Calculated properties

crystal, symmetry, functional, result, measured
K4ZnP2, "R-3m, rhombohedral", r²SCAN+rVV10, mean atomic volume 33.5 Å³/atom, volume 34.53 Å³/atom (diffraction)
LiBaLuS3, "C2/m, monoclinic", r2SCAN, ΔHf -2.20 eV atom⁻¹, -
scheelite-type BaMoO4, -, HSE06, calculated direct band gap 5.59 eV, "optical gap 4.47 eV (scheelite, powder, ball-milled 30 min at 850 rpm, crystallite size 27 nm, UV-Vis absorption)"
MgZnGe2Te4, P3m1, r²SCAN+rVV10, ΔHf -0.34 eV atom⁻¹, -
ThTe2I2, "C2/m, monoclinic", r²SCAN+D4, mean atomic volume 41.0 Å³/atom, volume 39.44 Å³/atom (diffraction)
Na4SbH, Cmc21, HSE06, calculated E_gap 1.66 eV, -
CsAu3, "Pmmm, orthorhombic", r2SCAN, ΔHf -0.15 eV atom⁻¹, -
Li3CoF5, "P-1, triclinic", "harmonic phonons (r²SCAN+U, with PBEsol+U's Born charges)", "lowest optical phonon frequency at Γ from r2SCAN+U (negative if imaginary) 84 1/cm; r2SCAN+U wavenumber of the highest optical mode at Γ excluding the non-analytical term 596 1/cm; lowest phonon frequency at cell-doubling wave vectors (r2SCAN+U, negative if imaginary) 48 1/cm; largest imaginary phonon frequency (r2SCAN+U, reported as negative, 0 if none) 0 1/cm; phonon ω_max (r2SCAN+U) 630 1/cm; average phonon frequency (r2SCAN+U) 298 1/cm", -